crystal; symmetry; case; lab value; theory; remark; result
Ti3Mo3Al2; Pmm2, orthorhombic; on the lattice of W3Mo3Al2; -; r²SCAN; -; N(E) within ~0.2 eV of EF 1.234 states/eV per atom
YIr2Al3; P6/mmm, hexagonal; -; -; HSEsol; -; N(E) within ~0.2 eV of EF 0.439 states/eV per atom
CoNiCu; P3m1, trigonal; -; -; WC; -; "N(E) within ~0.2 eV of EF 1.079 states/eV per atom; average Fermi velocity 2.995 10⁵ m/s; spin polarization near EF -67.68 %; largest atomic spin magnetic moment 1.657 μB"
L12 TiPt3; Pm-3m; +2% uniaxial strain along [111], other dimensions held; -; WC; -; "N(E) within ~0.2 eV of EF 0.448 states/eV per atom; average Fermi velocity 2.441 10⁵ m/s"
NbRu2Ge; Fm-3m, cubic; on the lattice of HfRu2Ge; -; TM; -; "N(E) within ~0.2 eV of EF 1.498 states/eV per atom; average Fermi velocity 1.781 10⁵ m/s"
CaPt3Cu2; P6/mmm, hexagonal; on the lattice of BaPt3Cu2; -; PBEsol; doubtful; N(E) within ~0.2 eV of EF 0.629 states/eV per atom
Ca3GaO; Pm-3m, cubic; -1.6% biaxial strain in the (001) plane; -; HSE06; -; N(E) within ~0.2 eV of EF 0.495 states/eV per atom
LaPt2Cu2; P4/mmm, tetragonal; -; -; vdW-DF3-opt2; -; N(E) within ~0.2 eV of EF 0.397 states/eV per atom
WRu2Li; Fm-3m, cubic; -; -; LDA; -; "N(E) within ~0.2 eV of EF 0.698 states/eV per atom; average Fermi velocity 4.169 10⁵ m/s"
FeAu3; Pmmn; -; FeAu3 (alloy, Fm-3m): ordered moment = 3 μB (for Fe, SQUID magnetometry); LDA; -; "N(E) within ~0.2 eV of EF 0.886 states/eV per atom; spin polarization near EF -66.78 %; largest atomic spin magnetic moment 3.046 μB"
beta-WB; Cmcm, orthorhombic; -; -; LDA; -; "N(E) within ~0.2 eV of EF 0.398 states/eV per atom; average Fermi velocity 6.644 10⁵ m/s"
Sc2RuGa; P4/mmm; at 1.5 GPa; -; SCAN; -; "N(E) within ~0.2 eV of EF 0.387 states/eV per atom; average Fermi velocity 5.434 10⁵ m/s"
La4Pt; P2/m, monoclinic; -; -; HISS; doubtful: it relaxed to a cell whose proportions differ from the given one's by over 8%; N(E) within ~0.2 eV of EF 1.022 states/eV per atom
Ta3W2; I4/mmm; -; -; AM05; -; N(E) within ~0.2 eV of EF 0.876 states/eV per atom
Ba2IrBiO6; P-1, triclinic; -; -; r²SCAN; doubtful; "N(E) within ~0.2 eV of EF 0.323 states/eV per atom; spin polarization near EF -99.79 %; largest atomic spin magnetic moment 0.994 μB"
rock-salt TiC; -; +1.5% uniaxial strain along [001]; -; PBEsol; -; "N(E) within ~0.2 eV of EF 0.150 states/eV per atom; intraband plasma frequency ωp (isotropic average) 3.594 eV; ab-plane unscreened plasma frequency 3.594 eV; ωp ∥ c 3.594 eV; orientation-averaged ρλ product 23.37 10⁻¹⁶ Ω m²; ρλ perpendicular to the c-axis 23.45 10⁻¹⁶ Ω m²"
Fe7Pt; Im-3m, cubic; -; -; HSEsol; -; "N(E) within ~0.2 eV of EF 0.478 states/eV per atom; spin polarization near EF -56.08 %; single-crystal elastic constant C11 167.8 GPa; single-crystal elastic constant C12 246.2 GPa; single-crystal elastic constant C44 -26.95 GPa; largest atomic spin magnetic moment 3.120 μB"
WFe2Ni; I4/mmm; -; -; LDA; -; "N(E) within ~0.2 eV of EF 0.990 states/eV per atom; average Fermi velocity 2.966 10⁵ m/s; spin polarization near EF -42.74 %; largest atomic spin magnetic moment 1.515 μB"
Al4NP2Bi; Pmm2; on the lattice of Ga4NP2Bi; -; WC; -; N(E) within ~0.2 eV of EF 0.289 states/eV per atom
Cu2Al; P-3m1, trigonal; -; -; HSE06; -; N(E) within ~0.2 eV of EF 0.170 states/eV per atom
BaAlAu2Ga; I-4m2, tetragonal; on the lattice of BaMgAu2Ga; -; HSE12; -; N(E) within ~0.2 eV of EF 0.395 states/eV per atom
RhCu2Zn4; I4/mmm, tetragonal; on the lattice of RhPt2Zn4; -; LDA; -; N(E) within ~0.2 eV of EF 0.314 states/eV per atom
CoAu; P4/nmm, tetragonal; -; -; OFR2; -; "N(E) within ~0.2 eV of EF 0.759 states/eV per atom; average Fermi velocity 3.577 10⁵ m/s; spin polarization near EF -65.41 %; largest atomic spin magnetic moment 1.765 μB"
TaCo3S4; P-43m, cubic; -; -; SCAN; not the ground state; "N(E) within ~0.2 eV of EF 0.343 states/eV per atom; spin polarization near EF -100 %; largest atomic spin magnetic moment 2.005 μB"
Ni5ZnSe; P4/mmm, tetragonal; -; -; PBEsol; doubtful: the average over energy may be far from the value at the Fermi level itself, and can even change the other way; N(E) within ~0.2 eV of EF 0.450 states/eV per atom
CaNi2PdZn2; P-3m1, trigonal; -; -; HSE03; -; "N(E) within ~0.2 eV of EF 0.336 states/eV per atom; modulus of rigidity (Hill average) 33.51 GPa; Hill Young's modulus EH 88.00 GPa; single-crystal elastic constant C11 169.7 GPa; single-crystal elastic constant C12 77.33 GPa; single-crystal elastic constant C13 45.42 GPa"
cubic perovskite BaFeO3; -; +1.2% biaxial strain in the (111) plane; -; r²SCAN+SOC; -; "N(E) within ~0.2 eV of EF 0.142 states/eV per atom; largest atomic spin magnetic moment 3.472 μB; maximum absolute site-resolved orbital moment m_orb 0.015 μB"
CoPdCu2In; P3m1, trigonal; on the lattice of CoPdAu2In; -; SCAN; -; "N(E) within ~0.2 eV of EF 0.512 states/eV per atom; spin polarization near EF -22.07 %; largest atomic spin magnetic moment 2.047 μB"
CsVS2; C2/c, monoclinic; -; -; PBEsol; -; "N(E) within ~0.2 eV of EF 0.555 states/eV per atom; spin polarization near EF -53.27 %; modulus of rigidity (Hill average) 9.48 GPa; Hill Young's modulus EH 24.64 GPa; largest atomic spin magnetic moment 0.374 μB; νH 0.299"
NbZrCN; Pmm2, orthorhombic; -; -; r²SCAN+D3(BJ)-ATM+SOC; -; N(E) within ~0.2 eV of EF 0.219 states/eV per atom
TiTaNi2Al4; Pmm2, orthorhombic; -3% uniaxial strain along [001]; -; HSE06; -; "N(E) within ~0.2 eV of EF 0.385 states/eV per atom; strain energy 8.633 meV per atom; axial stress under uniaxial loading (tensile positive) -6.434 GPa"
CaHfP; P4/nmm, tetragonal; -; -; HSE06; -; N(E) within ~0.2 eV of EF 0.218 states/eV per atom